DFT results

HSE06 predicts that a (100) surface slab of Co2 Mo1 Pt1 (t ≈ 7 Å, outermost Co atoms replaced with Ir) has an average DOS within approximately ±0.2 eV of the Fermi level of 0.446 states/eV per atom, a DOS spin polarization near E_F of -3.14 % and a largest atomic spin magnetic moment of 2.147 μB.

HSE06+D3 predicts that an atomically thin sheet of ordered ZrS1.5Se0.5 (space group Pmn21) (thickness of 2 layers) (remark: doubtful) has an E_vac − E_VBM of 6.71 eV. As measured, ZrS1.5Se0.5 (alloy, P-3m1) has an ionisation energy of 6.74 eV ((001) face, photoemission threshold).

HSE06 gives the (101) surface of Sr3Au2Sn (space group P4/mmm) (14.4 Å film) a computed energy band gap of 0.00 eV.

r2SCAN predicts that the (100) facet of Ba1 In5 Ir2 (space group Immm) (4.3 Å thick film) has a work function of 3.21 eV.

PET-OMat-S (machine-learned potential) gives the (10-11) surface of Ta3Nb4Co6 (space group R-3m) (12.6 Å film) a surface formation energy of 2.57 J/m^2.

HSE06+D3(BJ) gives Bi2 S3 Sb2 Te3 (space group Pm) a computed energy band gap of 0.63 eV.

PBEsol predicts that the (001) facet of cotunnite-type manganous fluoride (13.7 Å thick film) (remark: not the ground state; doubtful: the cells may differ in a second way, such as a distortion that only some of them made, so their differences needn't come from the stated change) has a surface formation energy of 0.25 J/m^2.

PET-OMat-S (machine-learned potential) predicts that a neutral Mn vacancy in Mn2Zr2CGe2 (space group I4/mmm) (35-atom cell, from the pure elements) has a defect formation enthalpy ΔH_f of 1.64 eV.

HSE06 gives Ba2 Pd1 Se1 (space group R-3m) an a-axis length of 4.643 angstrom, a c-axis lattice parameter of 23.07 angstrom, a crystallographic density D_x of 5.322 g/cm^3, an average distance from each atom to its closest neighbor of 3.298 angstrom and a minimum atomic pair distance r_min of 3.297 angstrom.

r2SCAN+rVV10 predicts that an atomically thin sheet of Mo2 Nb2 S3 Se5 (space group Cm) (1-layer) (remark: doubtful) has an E_vac − E_VBM of 5.91 eV.

LDA gives a Bi substitutional on Sn (BiSn) (site 2 of 3) in Pb3 S1 Se5 Sn3 (space group P3m1) (1 of 12 replaced) (remark: doubtful: it includes the strain energy of another functional's geometry) a ΔE_sub of 0.32 eV.

r2SCAN gives neutral H at an interstitial site (H_i) in In6 Zr1 (space group Fm-3m) (28 atoms per supercell) a maximum host-atom displacement of 0.313 angstrom.

HSE06 predicts that the (10-10) surface of Mg2Co3Ga (space group P63/mmc) (4.2 Å film) has a computed energy band gap of 0.00 eV.

HSE06 predicts that Pd1 Ru4 Ti5 (space group P4/mmm) (remark: doubtful: it includes the strain energy of another functional's geometry) has a formation energy from the elements of -0.89 eV per atom.

HSE06 gives a Sb substitutional on Cd (SbCd) (next to 1 Se and 3 Te) in Cd3 Se1 Te3 Zn1 (space group Pmm2) (1 of 12 replaced) a computed energy gap between occupied and unoccupied states of 0.607 eV, a M_tot per cell of 1 μB and a largest atomic spin magnetic moment of 0.341 μB.

r2SCAN gives a neutral Al-on-Ta antisite (AlTa) (next to 3 Al, 3 Fe, 9 Mn and 1 Ta) in Al1 Fe1 Mn7 Ta3 (space group P3m1) (36 atoms per supercell) (remark: doubtful) a M_tot per cell of 33.96 μB.

mBJ predicts that a Ga substitutional on Zn (GaZn) (4-fold site) in dizinc titanate (space group Imma) (1 of 8 replaced) has a largest atomic spin magnetic moment of 0.336 μB.

PET-MAD-S 1.6 (machine-learned potential) gives a S substitutional on Se (SSe) (site 1 of 2) in 3R-niobium(IV) selenide (1 of 32 replaced) (remark: doubtful: it includes the strain energy of another functional's geometry) a ΔE_sub of -0.24 eV.

r2SCAN+rVV10 gives a neutral Ni vacancy defect (VNi) in Ni1 O4 Te1 (space group Imma) (24-atom cell, chemical potentials of the pure elements) (remark: not the ground state; doubtful: it includes the strain energy of another functional's geometry) a defect formation enthalpy ΔH_f of 3.19 eV.

LDA predicts that a Br substitutional on Te (BrTe) in cobalt monotelluride (space group P4/nmm) (1 of 16 replaced) (remark: doubtful: it includes the strain energy of another functional's geometry) has a ΔE_sub of 0.10 eV.

HSE06 gives the (010) facet of As3 B2 In2 P1 (space group Cm) (5.6 Å thick film) a computed energy band gap of 0.50 eV.

PBEsol predicts that SrFeRhP2 (space group I-4m2) has a K_0 of 97 GPa.

LDA predicts that a B substitutional on C (B_C) in Al2 C1 V3 (space group P4132) (25% B-doped) has an average DOS within approximately ±0.4 eV of the Fermi level of 0.553 states/eV per atom.

SG4 predicts that the (010) surface of RbGeF2Cl (space group P21/m) (12.0 Å film) (remark: doubtful: it includes the strain energy of another functional's geometry) has a surface formation energy of 0.10 J/m^2.